DFT-LDA predicts that Hf3Nb3CrN7 [#8] (+1.5% biaxial strain in the (010) plane) has an electronic density of states near the Fermi level (within about 0.4 eV) of 0.358 states/eV per atom, a strain energy per atom of 7.391 meV/atom and an average in-plane stress (tensile positive) of 7.455 GPa.
GGA-PBE gives HfSi2N3 [#139] an electronic density of states near the Fermi level (within about 0.2 eV) of 0.435 states/eV per atom.
GGA-PBE gives AgCu3Pd2Sn2 [#160] (on the lattice of AgCu3Ni2Sn2) an electronic density of states near the Fermi level (within about 0.2 eV) of 0.304 states/eV per atom.
DFT-LDA gives ordered KTa0.5Nb0.5O3 [#123] (+4.5% uniaxial strain along [100]) a cell length c of 7.857 Å, a density of 5.835 g/cm³, an avg. NN distance rNN of 2.146 Å, a minimum first-shell distance around O of 1.964 Å, a d_max from O to its first coordination shell of 2.065 Å and a mean ε_trans of -0.612 %.
r²SCAN gives ordered Hg0.75Zn0.25Te [#115] a lowest zone-center optical phonon frequency (negative if imaginary) of 20.84 1/cm.
In experiments on unstrained ZnV2O6 (C2), the volume is 11.07 Å³/atom (diffraction). GGA-PBEsol gives brannerite-type ZnV2O6 [#12] (-1.6% biaxial strain in the (001) plane) a cell volume per atom of 11 Å³/atom.
DFT-LDA predicts that ordered Ba3Ge0.5Sn0.5O [#123] has a cell volume per atom of 30 Å³/atom.
HSE06+D3(BJ) gives TiSiC2 [#8] (at 3 GPa) a calculated min. direct gap of 1.695 eV.
rev-vdW-DF2 predicts that pyrite-type FeTe2 [Pa-3] (remark: doubtful: the average over energy may be far from the value at the Fermi level itself, and can even change the other way) has an electronic density of states near the Fermi level (within about 0.4 eV) of 0.346 states/eV per atom.
In the lab, GaSb (F-43m) shows a highest zone-centre phonon of 226 cm⁻¹ (by Raman scattering, on a bulk sample). MACE-MPA-0+D3(BJ) (machine-learned potential) predicts that GaSb-I (+1.6% biaxial strain in the (110) plane) (remark: without LO-TO splitting) has an ω_max(Γ) of 205 1/cm.
Measurements on SiC (6H, P63mc) find a density of 3.211 g/cm³ (300 K). r²SCAN predicts that SiC [#156] has a density of 3.224 g/cm³, an avg. NN distance rNN of 1.884 Å, a lattice constant a of 3.077 Å, a cell length c of 12.59 Å and a shortest interatomic distance involving Si of 1.884 Å.
DFT-LDA gives BAs [P63/mmc] (+3% uniaxial strain along [11-20]) a lowest zone-center optical phonon frequency (negative if imaginary) of 29.79 1/cm.
As measured, HfO2 (P21/c) has a highest zone-centre phonon of 773 cm⁻¹ (Raman scattering). PET-OMAD-S (machine-learned potential) gives t-HfO2 (remark: without LO-TO splitting) an ω_max(Γ) of 655 1/cm.
PBE+D3 predicts that AuIn [#225] has an electronic density of states near the Fermi level (within about 0.2 eV) of 0.354 states/eV per atom and a structural energy difference relative to the P4/mmm form of -67.58 meV/atom.
GGA-PBE gives InCuO [#67] an electronic density of states near the Fermi level (within about 0.4 eV) of 0.165 states/eV per atom.
PET-OMat-S (machine-learned potential) predicts that In2GaAs3 [#156] (on the lattice of In2GaP3) has a bulk modulus of 87 GPa.